Computed values

With PET-MAD-S 1.6 (machine-learned potential), we obtain for a neutral Hf vacancy (8-fold site) in Hf4MoPd3 (P4/mmm) (32-atom cell, from the pure elements) a formation energy E_f of 1.27 eV.
Calculations on a Ba₂PtSi(11-20) slab (No. 160) (film 4.3 angstroms in thickness) with GGA-PBEsol yield a specific surface energy of 0.60 J m-2.
Calculations on an InSbSe₃(100) slab (No. 62) (film 5.0 angstroms in thickness) with HISS yield a theoretical minimum direct band gap of 1.348 eV. When bulk InSbSe3 (Pnma) is measured, the band gap is 0.92 eV (optical measurement).
With LDA, we obtain for a 2D slab of ZrMoTe₄ (No. 8) (2 ML) a work function Φ of 5.41 eV.
With HSE, we obtain for an ordered PbS₀.₄Se₀.₆(001) slab (No. 71) (film 10.6 angstroms in thickness) a specific surface energy of 0.49 J m-2.
With B1WC, we obtain for a neutral aluminum vacancy defect in CaGaAlS₄ (No. 63) (periodic cell with 56 atoms) a net spin magnetic moment per cell of 1 μB and a highest spin moment of any atom of 0.152 μB.
Calculations on a NbMo(100) slab (No. 129) (film 9.0 angstroms in thickness) with HSEsol yield a work function Φ of 4.54 eV.
With HSE06+D3, we obtain for a 2D slab of InGaSeTe (No. 156) (2 ML) (remark: doubtful) an electron affinity χ of 4.86 eV.
With vdW-DF2, we obtain for indium incorporated on the iron sublattice in LiLa₂FeO₆ (No. 148) (1 in every 4 substituted) (remark: not the ground state) a net spin magnetic moment per cell of 7 μB and a highest spin moment of any atom of 2.284 μB.
Calculations on a SrHOCl(11-20) slab (No. 186) (film 4.1 angstroms in thickness) with r²SCAN yield a valence band maximum below the vacuum level of 6.42 eV.
With GGA-PBEsol, we obtain for W₄Ir₅Zn (No. 123) a mean atomic volume of 14.5 Å^3/atom.
Calculations on a ScInZnSe₃(010) slab (No. 11) (film 7.8 angstroms in thickness) with HSE yield a theoretical minimum direct band gap of 2.092 eV.
Calculations on PtCu8 (I4/mmm) with MEAM (force field) yield a bulk modulus B0 of 149 GPa.
Calculations on a Ta₂Mo₂C₃(001) slab (No. 12) (film 10.4 angstroms in thickness) with r²SCAN yield a specific surface energy of 2.32 J m-2.
With r²SCAN, we obtain for a 2D slab of GeTe (No. 156) (1L nanosheet) a theoretical energy band gap of 2.07 eV. Measurements on bulk GeTe (amorphous) find an optical gap of 0.7 eV (amorphous).
With rev-vdW-DF2, we obtain for gallium incorporated on the germanium sublattice (5-fold site) in Ni₂ZrGe₂ (No. 129) (1 in every 16 substituted) a density of states within about 0.4 eV of the Fermi energy of 0.546 states/eV per atom.
Calculations on an Al₄N₃P(11-20) slab (No. 156) (film 6.5 angstroms in thickness) with optB88-vdW yield an electron affinity χ of 3.55 eV.
With r²SCAN, we obtain for a slab cut parallel to the (010) plane of Rh₃CuZn₂ (slab thickness ca. 13 Å, Miller indices {110} in the underlying cubic lattice, Au substitution at the outermost Cu positions) a density of states within about 0.2 eV of the Fermi energy of 1.095 states/eV per atom.
With GGA-PBEsol, we obtain for NbNiGe (No. 62) a density of states within about 0.4 eV of the Fermi energy of 0.617 states/eV per atom.
Calculations on MnSnS₄ (No. 10) with HSE yield a magnetic moment of 0.50 μB/atom.
With PET-OMAD-S (machine-learned potential), we obtain for a Sc₅ZrRu₆(001) slab (No. 71) (film 20.2 angstroms in thickness) a specific surface energy of 2.01 J m-2.
With r²SCAN, we obtain for a neutral yttrium vacancy defect in YAuSi (No. 194) (periodic cell with 24 atoms) an average displacement of first-nearest-neighbor atoms away from the defect site of -0.017 Å and a maximum host-atom displacement Δr_max of 0.064 Å.
Calculations on Ca₄LaSe₅ (No. 139) with HSE yield a theoretical energy band gap of 0.00 eV.
Calculations on the (001) surface of CoPt2 (Cmcm) (3.8 Å film) with PBEsol+SOC yield a density of states within about 0.2 eV of the Fermi energy of 1.601 states/eV per atom, a highest spin moment of any atom of 1.993 μB and a magnitude of the largest atomic orbital magnetic moment of 0.107 μB.